Relaxed structures from a DFT study of interstitial Ni in MgO (Fm-3m)

They can include metastable forms and reference structures, such as a clean host or a free molecule. Learned potentials proposed many of the starting structures, and made any amorphous part.

A periodic cell (Mg39NiO39, charge +2, atomic moments summing to 1.9 μB), relaxed in r2SCAN with forces of up to 0.22 eV/Å left:
79
Lattice="-6.306 4.204 6.306 -6.306 -6.306 4.204 6.306 4.204 6.306" pbc="T T T"
Mg -2.035 -0.191 1.901
O -2.106 -2.143 2.085
O -0.019 -0.011 2.091
Ni -2.833 1.387 3.487
Mg -4.227 -4.219 4.194
O -4.225 -2.155 4.201
Mg -2.106 -2.163 4.203
O -2.1 -0.096 4.199
Mg 0.042 -0.019 4.196
O -4.324 2.099 4.196
O 0.114 2.104 4.206
Mg 2.133 2.089 4.196
Mg -4.415 -0.205 4.261
Mg -1.603 2.588 4.69
Mg -6.263 -4.222 6.286
O -4.202 -4.223 6.293
O -6.317 -2.118 6.306
Mg -4.196 -2.137 6.305
O -2.115 -2.1 6.29
Mg -6.344 0.007 6.302
O -4.216 -0.006 6.273
Mg -2.11 -0.012 6.338
O -0.012 0.009 6.29
O -6.317 2.096 6.289
Mg -4.224 2.098 6.335
O 2.128 2.097 6.317
O -4.204 4.188 6.291
O -0.041 4.164 6.263
O -2.095 2.107 6.41
Mg 0.125 2.061 6.431
O -4.18 -2.095 8.388
Mg -2.105 -2.108 8.386
O -8.405 -2.001 8.404
Mg -6.182 -1.986 8.359
Mg -8.424 0.017 8.388
O -6.301 0.018 8.385
Mg -4.192 0.012 8.382
O -2.105 -0.006 8.394
Mg -0.007 -0.019 8.405
Mg -6.292 2.082 8.4
O -4.213 2.098 8.401
Mg -2.11 2.1 8.435
O 0.006 2.094 8.438
Mg 2.102 2.066 8.415
Mg -4.214 4.193 8.412
O -2.115 4.205 8.426
Mg -0.035 4.186 8.404
O 2.099 4.208 8.406
Mg -2.113 -0.022 10.436
Mg -4.212 -2.121 10.473
O -2.111 -2.126 10.458
O -8.424 0.008 10.507
Mg -6.352 0.001 10.457
O -4.235 -0.018 10.451
O -0.018 -0.03 10.503
Mg -0.053 2.041 10.514
O -6.317 2.095 10.501
Mg -4.213 2.109 10.479
O -2.123 2.071 10.508
O -4.206 4.188 10.507
Mg -2.127 4.186 10.499
O -0.058 4.178 10.505
O -2.122 6.298 10.495
Mg -0.083 6.302 10.495
Mg -8.456 -1.992 10.626
Mg -4.412 0.056 12.402
O -2.103 -0.012 12.507
Mg -8.43 0.007 12.62
O -6.363 -0.014 12.577
Mg -6.342 2.12 12.598
O -4.218 2.072 12.599
Mg -2.115 2.13 12.59
Mg -4.206 4.187 12.601
O -2.12 4.194 12.594
Mg -2.108 6.261 12.563
O -6.312 2.09 14.688
Mg -4.225 2.135 14.698
O -4.22 4.196 14.702
Mg -6.295 2.086 16.775

A periodic cell (Mg80NiO80, charge +1, atomic moments summing to 1 μB), relaxed in r2SCAN:
161
Lattice="-4.204 8.408 8.408 -8.408 8.408 -4.204 -4.204 -8.408 8.408" pbc="T T T"
Mg -8.414 6.308 -2.098
O -6.309 6.307 -2.104
O -8.405 8.407 -2.104
O -4.202 2.108 0
Mg -2.101 2.103 -0.005
O -10.502 4.2 0.004
Mg -8.406 4.206 -0.003
O -6.306 4.208 -0.005
Mg -4.206 4.202 -0.008
Mg -10.494 6.303 0.008
O -8.407 6.306 -0.001
Mg -6.319 6.307 -0.008
O -10.505 8.404 0.004
Mg -8.406 8.399 -0.001
O -4.161 0.025 2.108
Mg -2.087 0.003 2.102
Mg -6.177 0.122 2.087
O -10.51 2.108 2.102
Mg -8.403 2.14 2.103
O -6.285 2.14 2.105
Mg -4.178 2.129 2.099
O -2.094 2.105 2.1
Mg -10.506 4.206 2.104
O -8.406 4.209 2.101
Mg -6.31 4.215 2.096
O -4.206 4.215 2.095
O -10.5 6.306 2.11
Mg -8.407 6.307 2.101
O -6.318 6.31 2.091
Mg -10.508 8.391 2.109
O -8.409 8.404 2.103
Mg -6.311 8.409 2.102
O -10.532 10.456 2.107
Mg -8.395 10.475 2.101
Mg -10.717 12.394 2.174
O -4.162 -2.101 4.229
O -10.501 0.02 4.218
O -6.311 -0.01 4.193
Mg -4.182 0.001 4.211
Mg -10.518 2.12 4.207
O -8.406 2.134 4.22
Mg -6.307 2.119 4.21
O -4.208 2.097 4.211
Mg -2.104 2.08 4.192
O -10.507 4.208 4.204
Mg -8.408 4.217 4.205
O -6.316 4.209 4.203
Mg -4.239 4.196 4.192
O -2.141 4.187 4.192
O -12.604 6.304 4.207
Mg -10.498 6.307 4.208
O -8.409 6.311 4.204
Mg -6.332 6.314 4.194
O -4.263 6.312 4.178
Mg -12.608 8.404 4.21
O -10.509 8.403 4.213
Mg -8.408 8.409 4.208
O -6.317 8.417 4.202
Mg -10.509 10.478 4.234
O -8.413 10.516 4.202
O -10.518 12.608 4.187
Mg -6.18 -2.117 4.322
Mg -8.425 0.105 4.305
Mg -6.306 -4.213 6.316
O -4.2 -4.204 6.31
Mg -8.407 -2.098 6.335
O -6.286 -2.102 6.338
Mg -4.173 -2.107 6.333
Mg -10.519 0.004 6.319
O -8.407 0.017 6.334
Mg -6.308 -0.001 6.325
O -4.209 -0.014 6.31
Mg -4.258 2.05 6.313
Mg -12.607 2.083 6.286
O -10.508 2.106 6.311
Mg -8.41 2.124 6.329
O -6.321 2.093 6.308
O -12.608 4.192 6.287
Mg -10.49 4.206 6.293
O -8.407 4.21 6.31
Mg -6.331 4.2 6.31
O -4.265 4.177 6.311
Mg -12.595 6.301 6.278
O -10.498 6.306 6.304
Mg -8.407 6.313 6.307
O -6.33 6.31 6.305
Mg -4.302 6.322 6.316
O -12.611 8.404 6.311
Mg -10.505 8.405 6.315
O -8.411 8.416 6.309
Mg -6.321 8.424 6.306
Mg -12.61 10.51 6.313
O -10.51 10.511 6.31
Mg -8.407 10.517 6.307
O -12.611 12.61 6.308
Mg -10.513 12.613 6.306
Mg -12.534 4.098 8.306
O -12.542 6.281 8.333
O -4.204 -6.305 8.406
O -6.306 -4.206 8.404
Mg -4.2 -4.208 8.402
O -8.415 -2.101 8.399
Mg -6.303 -2.103 8.404
O -10.509 -0.002 8.409
Mg -8.408 0.004 8.414
O -6.303 0.003 8.409
O -12.608 2.079 8.397
Mg -10.491 2.087 8.412
O -8.402 2.103 8.416
Mg -6.309 2.105 8.414
O -4.205 2.1 8.411
O -10.485 4.197 8.405
Mg -8.396 4.206 8.415
O -6.314 4.202 8.415
Mg -4.241 4.208 8.434
Mg -10.469 6.302 8.402
O -8.394 6.312 8.41
Mg -6.315 6.311 8.416
O -4.235 6.306 8.428
Mg -12.605 8.409 8.409
O -10.498 8.412 8.426
Mg -8.389 8.415 8.401
O -6.306 8.414 8.409
Mg -4.211 8.41 8.405
Mg -14.71 10.513 8.408
O -12.608 10.51 8.41
Mg -10.507 10.525 8.4
Ni -13.55 5.616 9.846
Mg -6.309 -4.216 10.488
Mg -8.457 -2.099 10.463
O -6.321 -2.101 10.464
O -8.408 -0.002 10.512
Mg -6.304 0.023 10.484
O -10.497 2.094 10.511
Mg -8.402 2.102 10.515
O -6.3 2.099 10.513
O -12.533 4.114 10.486
Mg -10.468 4.193 10.509
O -8.39 4.202 10.518
Mg -6.302 4.199 10.519
O -10.357 6.336 10.54
Mg -8.351 6.311 10.519
O -6.298 6.306 10.519
Mg -14.739 8.444 10.521
O -12.57 8.514 10.542
O -14.958 6.418 10.605
Mg -12.139 6.711 10.903
Mg -6.502 -2.028 12.408
Mg -8.443 0.026 12.615
O -6.309 -0.012 12.607
Mg -10.514 2.111 12.612
O -8.407 2.104 12.613
Mg -12.608 4.206 12.608
O -10.5 4.222 12.615
Mg -8.387 4.194 12.618
Mg -14.739 6.322 12.637
O -12.571 6.342 12.709
O -8.442 0.026 14.711
O -10.517 2.112 14.711
Mg -8.415 2.11 14.716
O -12.616 4.209 14.709

A periodic cell (Mg80NiO80, charge +3, atomic moments summing to 2.8 μB), relaxed in r2SCAN:
161
Lattice="-4.204 8.408 8.408 -8.408 8.408 -4.204 -4.204 -8.408 8.408" pbc="T T T"
O -4.206 4.199 -2.09
Mg -8.414 6.302 -2.09
O -6.307 6.302 -2.093
O -8.402 8.392 -2.114
O -4.196 2.102 0.011
Mg -2.099 2.096 -0.013
O -10.509 4.207 0.002
Mg -8.409 4.209 0.007
O -6.298 4.204 0.009
Mg -4.204 4.199 -0.008
Mg -10.502 6.298 0.006
O -8.407 6.299 0
Mg -6.319 6.299 -0.006
O -10.504 8.393 0
Mg -8.403 8.368 -0.002
O -4.178 0.014 2.109
Mg -2.092 -0.014 2.097
Mg -6.218 0.083 2.103
O -10.512 2.114 2.1
Mg -8.403 2.142 2.108
O -6.288 2.121 2.11
Mg -4.181 2.117 2.105
O -2.082 2.121 2.123
Mg -10.506 4.209 2.099
O -8.405 4.209 2.104
Mg -6.316 4.207 2.097
O -4.176 4.217 2.122
O -10.508 6.298 2.107
Mg -8.412 6.298 2.101
O -6.316 6.304 2.098
Mg -10.513 8.366 2.109
O -8.41 8.391 2.106
Mg -6.315 8.396 2.103
O -10.516 10.448 2.111
Mg -8.404 10.424 2.112
Mg -10.781 12.328 2.353
O -4.188 -2.104 4.214
O -10.5 -0.013 4.19
O -6.309 -0.005 4.197
Mg -4.189 -0.011 4.208
Mg -2.1 2.019 4.203
Mg -10.509 2.114 4.198
O -8.41 2.116 4.213
Mg -6.313 2.111 4.207
O -4.182 2.119 4.217
O -10.505 4.205 4.198
Mg -8.402 4.21 4.195
O -6.315 4.207 4.204
Mg -4.279 4.201 4.199
Mg -10.501 6.302 4.197
O -8.415 6.305 4.213
Mg -6.341 6.312 4.197
O -4.258 6.313 4.196
O -10.514 8.391 4.22
Mg -8.413 8.393 4.214
O -6.326 8.419 4.202
O -12.605 10.511 4.202
O -8.423 10.525 4.193
O -10.516 12.604 4.242
O -12.599 14.703 4.185
Mg -6.225 -2.107 4.284
Mg -8.413 0.077 4.279
Mg -10.51 10.438 4.277
Mg -12.609 2.032 6.238
Mg -10.447 4.205 6.247
Mg -12.601 6.31 6.232
Mg -6.302 -4.21 6.317
O -4.208 -4.205 6.301
Mg -8.407 -2.101 6.336
O -6.302 -2.104 6.316
Mg -4.187 -2.11 6.317
Mg -10.512 -0.007 6.316
O -8.412 0.005 6.319
Mg -6.312 -0.006 6.314
O -4.21 -0.015 6.305
Mg -4.272 2.028 6.306
O -10.516 2.103 6.312
Mg -8.404 2.109 6.317
O -6.317 2.095 6.304
O -12.604 4.195 6.261
O -8.403 4.204 6.309
Mg -6.335 4.201 6.309
O -4.255 4.194 6.31
O -10.523 6.294 6.331
Mg -8.399 6.31 6.307
O -6.319 6.31 6.306
Mg -4.287 6.313 6.309
O -12.619 8.392 6.326
Mg -10.507 8.397 6.323
O -8.415 8.408 6.314
Mg -6.322 8.416 6.307
Mg -12.612 10.52 6.316
O -10.512 10.499 6.326
Mg -8.408 10.502 6.324
O -12.614 12.611 6.316
Mg -10.518 12.605 6.339
Mg -12.365 3.937 8.152
O -4.199 -6.318 8.392
O -6.301 -4.209 8.398
Mg -4.193 -4.212 8.376
O -8.41 -2.104 8.402
Mg -6.305 -2.1 8.381
O -4.2 -2.106 8.402
O -10.503 -0.013 8.413
Mg -8.402 -0.005 8.405
O -6.301 0.005 8.4
Mg -4.202 -0.008 8.403
O -12.605 2.047 8.404
Mg -10.448 2.035 8.414
O -8.4 2.097 8.415
Mg -6.31 2.107 8.405
O -14.681 4.231 8.442
O -10.47 4.196 8.41
Mg -8.38 4.201 8.411
O -6.312 4.204 8.411
O -12.605 6.302 8.41
Mg -10.427 6.311 8.409
O -8.394 6.309 8.414
Mg -6.313 6.31 8.412
O -10.52 8.394 8.429
Mg -8.388 8.416 8.41
O -6.297 8.41 8.405
Mg -4.205 8.398 8.395
Mg -12.604 8.488 8.406
O -12.608 10.523 8.414
Mg -10.5 10.525 8.415
Mg -4.269 4.205 8.473
Ni -13.641 5.307 9.507
Mg -6.302 -4.209 10.434
Mg -8.478 -2.104 10.44
Mg -6.302 0.067 10.447
O -6.307 -2.097 10.458
O -8.405 -0.004 10.518
O -10.526 2.115 10.505
Mg -8.399 2.107 10.513
O -6.302 2.112 10.506
O -12.614 4.198 10.504
Mg -10.431 4.197 10.521
O -8.397 4.205 10.514
Mg -6.309 4.207 10.524
O -14.737 6.315 10.515
O -10.442 6.315 10.521
Mg -8.367 6.312 10.522
O -6.296 6.304 10.507
Mg -14.722 8.489 10.515
O -12.602 8.467 10.519
Mg -12.298 6.606 10.808
Mg -6.582 -1.846 12.335
O -6.312 0.042 12.607
Mg -8.48 0.069 12.613
Mg -10.525 2.112 12.616
O -8.42 2.116 12.609
Mg -6.309 2.137 12.609
O -10.53 4.216 12.6
Mg -8.393 4.205 12.621
Mg -12.611 4.197 12.691
Mg -14.724 6.311 12.688
O -12.607 6.313 12.666
O -8.397 -0.013 14.7
O -10.515 2.102 14.709
Mg -8.415 2.115 14.71

A periodic cell (Mg39NiO39, charge +3, net moment 3 μB), relaxed in HSE06:
79
Lattice="-6.306 4.204 6.306 -6.306 -6.306 4.204 6.306 4.204 6.306" pbc="T T T"
Mg -1.851 -0.26 1.837
O -2.089 -2.146 2.096
O 0.042 -0.016 2.09
Ni -3.136 1.108 3.2
Mg -4.212 -4.225 4.202
O -4.218 -2.16 4.214
Mg -2.105 -2.164 4.206
O -2.11 0.018 4.183
Mg 0.071 0.003 4.202
O -4.227 2.096 4.192
O 0.075 2.114 4.213
Mg 2.128 2.096 4.206
Mg -4.492 -0.286 4.446
Mg -1.77 2.394 4.508
Mg -6.236 -4.216 6.299
O -4.196 -4.22 6.301
O -6.315 -2.118 6.302
O -2.119 -2.074 6.283
Mg -6.37 0.007 6.349
O -4.219 -0.006 6.33
O -0.017 0.026 6.289
O -6.304 2.1 6.291
O 2.122 2.122 6.34
O 0.009 4.199 6.315
Mg -4.193 -2.165 6.353
Mg -2.107 0.012 6.364
Mg -4.209 2.106 6.359
O -2.089 2.115 6.358
Mg 0.081 2.101 6.391
O -8.392 -2.062 8.409
O -4.186 -2.1 8.401
Mg -2.097 -2.106 8.388
Mg -6.227 -2.039 8.39
Mg -8.423 -0.003 8.402
O -6.308 -0.001 8.4
Mg -4.193 0.002 8.398
O -2.095 0 8.402
Mg -0.002 -0.005 8.406
Mg 2.113 2.033 8.424
Mg -6.249 2.052 8.41
O -4.192 2.1 8.402
Mg -2.097 2.103 8.422
O 0.026 2.117 8.436
Mg -4.188 4.204 8.399
O -2.114 4.201 8.418
Mg -0.073 4.202 8.415
O 2.135 4.246 8.455
Mg -4.199 -2.107 10.447
Mg -6.376 -0.009 10.446
Mg -2.108 -0.018 10.44
Mg -4.196 2.157 10.449
O -10.498 -2.121 10.479
O -2.095 -2.118 10.46
O -8.423 -0.004 10.504
O -4.222 -0.001 10.455
O -0.021 -0.032 10.52
Mg -0.072 2.022 10.512
O -6.317 2.111 10.507
O -2.122 2.067 10.524
O -4.196 4.21 10.509
Mg -2.127 4.194 10.503
O -0.062 4.188 10.519
O -2.114 6.304 10.496
Mg -0.076 6.307 10.5
Mg -8.426 -2.042 10.577
Mg -4.498 0.25 12.325
Mg -8.433 0.004 12.613
O -6.371 0.005 12.591
O -2.108 -0.026 12.615
O -4.218 2.133 12.594
Mg -6.372 2.17 12.605
Mg -2.107 2.154 12.603
Mg -4.208 4.212 12.606
O -2.119 4.199 12.609
Mg -2.113 6.249 12.551
O -6.292 2.088 14.683
Mg -4.204 2.16 14.697
O -4.216 4.197 14.708
Mg -6.25 2.094 16.745

A periodic cell (Mg39NiO39, charge +2, net moment 2 μB), relaxed in HSE06:
79
Lattice="-6.306 4.204 6.306 -6.306 -6.306 4.204 6.306 4.204 6.306" pbc="T T T"
Mg -1.942 -0.149 1.955
O -2.093 -2.129 2.099
O 0.038 -0.017 2.088
Ni -3.277 1.233 3.341
Mg -4.209 -4.233 4.199
O -4.218 -2.192 4.212
Mg -2.094 -2.137 4.195
O -2.065 0.003 4.159
Mg 0.053 -0.009 4.191
O 0.127 2.117 4.216
Mg 2.145 2.09 4.208
O -4.386 2.209 4.296
Mg -4.469 -0.329 4.41
Mg -1.709 2.349 4.451
Mg -6.255 -4.227 6.291
O -4.189 -4.223 6.302
O -6.304 -2.121 6.303
O -2.115 -2.086 6.28
Mg -6.364 0.003 6.337
O -4.218 -0.016 6.31
Mg -2.102 0.009 6.312
O -0.003 0.02 6.286
O -6.33 2.094 6.312
Mg -4.224 2.115 6.341
O -2.077 2.114 6.326
O 2.128 2.109 6.333
O 0.018 4.199 6.306
Mg -4.189 -2.174 6.351
Mg 0.09 2.098 6.383
O -8.382 -2.082 8.412
O -4.176 -2.099 8.402
Mg -2.098 -2.094 8.394
Mg -6.215 -2.039 8.393
Mg -8.421 -0.005 8.396
O -6.307 0.001 8.392
Mg -4.187 0.006 8.382
O -2.097 0.008 8.389
Mg -0.005 -0.007 8.4
Mg -6.278 2.078 8.398
O -4.192 2.102 8.388
Mg -2.094 2.099 8.406
O 0.023 2.107 8.429
Mg 2.121 2.054 8.416
Mg -4.19 4.205 8.395
O -2.1 4.197 8.411
Mg -0.034 4.203 8.412
O 2.128 4.229 8.444
Mg -6.372 -0.006 10.438
O -4.219 0.001 10.427
Mg -4.197 2.151 10.441
O -10.501 -2.102 10.501
Mg -4.186 -2.112 10.476
O -2.098 -2.114 10.486
O -8.417 -0.007 10.495
Mg -2.102 -0.024 10.468
O -0.015 -0.028 10.509
Mg -0.073 2.016 10.51
O -6.302 2.098 10.501
O -2.121 2.067 10.514
O -4.19 4.2 10.502
Mg -2.118 4.187 10.506
O -0.056 4.172 10.519
O -2.11 6.301 10.499
Mg -0.085 6.319 10.513
Mg -8.417 -2.063 10.555
Mg -4.465 0.214 12.293
Mg -8.422 -0.001 12.602
O -6.361 0.007 12.581
O -2.07 -0.046 12.617
O -4.218 2.117 12.588
Mg -2.105 2.107 12.608
Mg -6.36 2.156 12.605
Mg -4.201 4.201 12.602
O -2.116 4.187 12.609
Mg -2.106 6.275 12.589
O -6.327 2.116 14.69
Mg -4.224 2.147 14.71
O -4.209 4.192 14.702
Mg -6.281 2.091 16.776

A periodic cell (Mg39NiO39, charge +1, net moment 1 μB), relaxed in HSE06:
79
Lattice="-6.306 4.204 6.306 -6.306 -6.306 4.204 6.306 4.204 6.306" pbc="T T T"
Mg -2.027 -0.109 1.992
O -2.103 -2.131 2.088
O 0.018 -0.019 2.084
Ni -3.052 1.398 3.519
Mg -4.221 -4.22 4.191
O -4.228 -2.162 4.202
Mg -2.095 -2.13 4.192
O -2.028 -0.092 4.171
Mg 0.03 -0.019 4.187
O 0.144 2.116 4.216
Mg 2.143 2.088 4.199
Mg -4.417 -0.227 4.269
Mg -1.634 2.482 4.576
Mg -6.28 -4.229 6.288
O -4.198 -4.217 6.295
O -6.304 -2.115 6.306
Mg -4.194 -2.141 6.31
O -2.113 -2.1 6.289
Mg -6.347 0.003 6.306
O -4.216 -0.013 6.275
Mg -2.104 -0.002 6.281
O 0.005 0.006 6.293
O -6.344 2.092 6.314
Mg -4.231 2.107 6.308
O 2.128 2.087 6.316
O -0.014 4.182 6.275
Mg 2.109 4.184 6.285
O 4.198 4.181 6.278
O -2.067 2.122 6.38
Mg 0.112 2.072 6.408
O -4.176 -2.09 8.393
Mg -2.106 -2.092 8.392
O -8.376 -2.023 8.42
Mg -6.191 -2.003 8.374
Mg -8.421 0.008 8.389
O -6.296 0.014 8.385
Mg -4.184 0.016 8.378
O -2.107 0.002 8.387
Mg -0.011 -0.017 8.401
Mg -6.293 2.089 8.395
O -4.2 2.098 8.386
Mg -2.102 2.095 8.417
O 0.009 2.088 8.428
Mg 2.113 2.071 8.41
Mg -4.208 4.197 8.401
O -2.111 4.205 8.416
Mg -0.032 4.189 8.402
O 2.058 4.182 8.389
O -4.23 -0.013 10.449
O -10.504 -2.098 10.507
O -8.421 0.008 10.5
Mg -6.352 0.002 10.455
Mg -2.106 -0.028 10.474
O -0.006 -0.025 10.494
Mg -0.056 2.035 10.511
O -6.297 2.083 10.497
Mg -4.207 2.109 10.47
O -2.121 2.072 10.503
O -4.198 4.185 10.501
Mg -2.123 4.177 10.505
O -0.064 4.163 10.508
O -2.119 6.297 10.499
Mg -0.093 6.31 10.505
Mg -8.435 -2.023 10.588
O 1.854 6.404 10.595
Mg -4.406 0.066 12.393
O -2.04 -0.036 12.525
Mg -8.427 0.008 12.607
O -6.366 -0.008 12.57
Mg -6.34 2.12 12.601
O -4.217 2.075 12.592
Mg -2.11 2.075 12.604
Mg -4.199 4.178 12.599
O -2.117 4.179 12.6
Mg -2.11 6.277 12.595
O -6.343 2.117 14.693
Mg -4.232 2.113 14.706
O -4.213 4.187 14.698
Mg -6.3 2.088 16.787

A periodic cell (Mg39NiO39), relaxed in HSE06:
79
Lattice="-6.306 4.204 6.306 -6.306 -6.306 4.204 6.306 4.204 6.306" pbc="T T T"
O -2.103 -2.122 2.079
Mg -2.077 -0.023 2.081
O 0.029 -0.005 2.068
Ni -3.152 1.052 4.003
Mg -4.219 -4.238 4.187
O -4.247 -2.228 4.203
Mg -2.076 -2.158 4.189
O -1.881 -0.209 4.161
Mg 0.068 -0.023 4.183
O 0.13 2.143 4.197
Mg 2.138 2.098 4.199
Mg -4.591 -0.38 4.314
Mg -1.715 2.481 4.325
Mg -2.112 0.014 6.223
Mg -4.197 2.091 6.222
Mg -6.285 -4.222 6.275
O -4.196 -4.22 6.296
Mg -4.193 -2.159 6.335
O -6.306 -2.103 6.293
O -2.113 -2.113 6.293
O -4.283 -0.074 6.333
Mg -6.368 0.014 6.336
O 0.016 0.011 6.291
O -6.328 2.097 6.293
Mg 0.062 2.098 6.347
O 2.117 2.086 6.295
O -2.02 2.182 6.333
Mg 2.108 4.195 6.306
O 4.198 4.198 6.302
O -4.175 -2.094 8.411
Mg -2.106 -2.077 8.389
O -8.366 -1.979 8.4
Mg -6.198 -1.996 8.393
Mg -8.41 0.03 8.399
O -6.295 0.027 8.406
Mg -4.185 0.021 8.39
O -2.114 0.015 8.37
Mg -0.023 -0.005 8.377
Mg -6.29 2.108 8.392
O -4.194 2.101 8.364
Mg -2.109 2.107 8.38
O -0.005 2.088 8.417
Mg 2.105 2.075 8.388
O 2.029 4.132 8.363
Mg -4.201 4.192 8.377
O -2.112 4.218 8.399
Mg -0.026 4.204 8.379
O -10.502 -2.093 10.489
O -6.302 -2.093 10.477
Mg -8.41 -2.043 10.542
O -8.409 0.004 10.502
Mg -6.295 0.004 10.502
O -4.2 -0.014 10.502
Mg -2.12 -0.021 10.494
O -0.016 -0.032 10.482
Mg -0.11 1.99 10.492
O -6.257 2.063 10.494
Mg -4.199 2.086 10.488
O -2.132 2.087 10.479
O -4.192 4.194 10.488
Mg -2.14 4.195 10.492
O -0.132 4.16 10.507
O -2.117 6.312 10.498
Mg -0.07 6.328 10.487
O 1.879 6.513 10.466
Mg -8.411 0.005 12.601
O -6.333 -0.006 12.584
Mg -4.229 0.017 12.591
O -2.036 0.059 12.557
Mg -6.313 2.108 12.593
O -4.204 2.12 12.583
Mg -2.115 2.116 12.583
Mg -4.202 4.197 12.596
O -2.119 4.207 12.599
Mg -2.109 6.308 12.602
O -6.355 2.14 14.692
Mg -4.23 2.158 14.686
O -4.212 4.205 14.695
Mg -6.308 2.09 16.789

A periodic cell (Mg39NiO39, charge +4), relaxed in HSE06 with forces of up to 0.16 eV/Å left:
79
Lattice="-6.306 4.204 6.306 -6.306 -6.306 4.204 6.306 4.204 6.306" pbc="T T T"
Mg -1.756 -0.251 1.869
O -2.091 -2.13 2.121
O 0.128 -0.045 2.083
Ni -3.148 1.133 3.162
O -2.001 0.157 4.058
Mg -4.199 -4.237 4.202
Mg -2.101 -2.198 4.202
O -4.201 -2.137 4.202
Mg 0.132 0.004 4.195
O 0.152 2.117 4.234
Mg 2.158 2.095 4.213
Mg -4.541 -0.258 4.438
Mg -1.694 2.338 4.498
O -4.177 4.146 6.249
Mg -6.167 -4.238 6.311
O -4.169 -4.222 6.291
Mg -4.183 -2.154 6.344
O -6.309 -2.138 6.312
O -2.124 -2.049 6.261
O -4.2 0.002 6.318
O -0.011 0.022 6.285
O -6.293 2.084 6.291
O -2.087 2.09 6.346
O 0.02 4.192 6.33
O 4.212 4.195 6.292
O -8.251 -4.369 6.417
Mg -6.373 -0.002 6.358
Mg -2.099 0.014 6.393
Mg -4.201 2.086 6.389
Mg 0.108 2.101 6.406
O 2.14 2.136 6.375
Mg -2.118 4.232 6.358
O -8.391 -2.115 8.398
Mg -6.205 -2.055 8.39
O -4.163 -2.096 8.396
Mg -2.088 -2.111 8.395
Mg -8.418 -0.019 8.405
O -6.306 -0.013 8.405
Mg -4.187 -0.01 8.407
O -2.081 -0.013 8.411
Mg 0.005 -0.012 8.413
Mg -6.225 2.037 8.421
Mg 2.116 2.003 8.438
O -4.174 2.072 8.418
Mg -2.091 2.086 8.432
O 0.032 2.112 8.449
Mg -4.157 4.182 8.404
O -2.124 4.175 8.417
Mg -0.12 4.198 8.434
O 2.016 4.362 8.566
Mg -12.531 -2.13 10.438
Mg -4.192 -2.108 10.427
Mg -6.391 -0.029 10.442
Mg -2.091 -0.034 10.431
O 1.95 6.147 10.399
O -8.429 -0.027 10.489
O -4.204 -0.024 10.483
O -0.003 -0.047 10.528
Mg -0.075 2.012 10.528
O -6.316 2.107 10.512
Mg -4.183 2.132 10.464
O -4.17 4.192 10.53
Mg -2.138 4.181 10.519
O -0.117 4.164 10.539
O -2.125 6.307 10.512
Mg -0.129 6.288 10.499
O -2.122 2.028 10.556
Mg -4.596 0.242 12.33
Mg -8.451 -0.007 12.608
O -6.445 0.008 12.584
O -4.203 2.099 12.616
Mg -6.392 2.172 12.603
Mg -2.095 2.164 12.617
Mg -4.196 4.205 12.616
O -2.119 4.198 12.632
Mg -2.108 6.256 12.579
O -6.281 2.073 14.682
Mg -4.194 2.163 14.694
O -4.215 4.185 14.713

A periodic cell (Mg39NiO39, charge +4, net moment 2 μB), relaxed in HSE06:
79
Lattice="-6.306 4.204 6.306 -6.306 -6.306 4.204 6.306 4.204 6.306" pbc="T T T"
Mg -1.82 -0.283 1.843
O -2.081 -2.162 2.102
O 0.065 -0.026 2.093
Ni -3.141 1.071 3.162
Mg -4.2 -4.235 4.2
O -4.211 -2.173 4.228
Mg -2.095 -2.169 4.209
O -2.106 0.012 4.183
Mg 0.071 -0.006 4.208
O -4.203 2.082 4.185
O 0.076 2.105 4.22
Mg 2.129 2.094 4.228
Mg -4.477 -0.289 4.461
Mg -1.79 2.366 4.494
Mg -6.238 -4.227 6.315
O -4.187 -4.232 6.311
O -6.306 -2.13 6.308
O -2.113 -2.086 6.292
O -4.214 -0.018 6.344
O -0.009 0.018 6.294
O -6.296 2.09 6.294
O 2.128 2.107 6.345
O -4.181 4.177 6.278
O 0.013 4.189 6.322
O 4.224 4.176 6.266
Mg -4.182 -2.164 6.366
Mg -6.362 -0.002 6.357
Mg -2.103 0.005 6.366
Mg -4.195 2.089 6.355
O -2.08 2.107 6.359
Mg 0.079 2.093 6.389
O -8.386 -2.071 8.413
Mg -6.231 -2.054 8.407
O -4.182 -2.115 8.412
Mg -2.089 -2.112 8.401
Mg -8.411 -0.013 8.408
O -6.302 -0.013 8.406
Mg -4.185 -0.011 8.409
O -2.08 -0.012 8.413
Mg 0.007 -0.015 8.407
Mg -6.238 2.034 8.416
Mg 2.118 2.029 8.429
O -4.184 2.092 8.405
Mg -2.089 2.089 8.42
O 0.03 2.103 8.444
Mg -4.179 4.185 8.397
O -2.109 4.194 8.421
Mg -0.059 4.193 8.418
O 2.124 4.211 8.449
Mg -4.194 -2.113 10.465
O -8.422 -0.014 10.512
Mg -6.369 -0.019 10.455
O -4.217 -0.006 10.467
Mg -2.108 -0.031 10.456
O -0.007 -0.042 10.53
Mg -0.059 2.017 10.515
O -6.308 2.104 10.511
Mg -4.19 2.146 10.453
O -2.111 2.063 10.526
O -4.185 4.209 10.508
Mg -2.114 4.185 10.507
O -0.053 4.178 10.526
O -2.11 6.293 10.5
Mg -0.061 6.296 10.502
Mg -8.411 -2.059 10.571
Mg -4.497 0.263 12.337
Mg -8.416 -0.001 12.616
O -6.365 0 12.598
O -2.093 -0.028 12.624
O -4.211 2.14 12.593
Mg -2.102 2.143 12.612
Mg -6.368 2.166 12.609
Mg -4.207 4.206 12.614
O -2.115 4.191 12.609
Mg -2.106 6.241 12.561
O -6.281 2.078 14.689
Mg -4.193 2.147 14.696
O -4.205 4.19 14.716
Mg -6.239 2.081 16.747
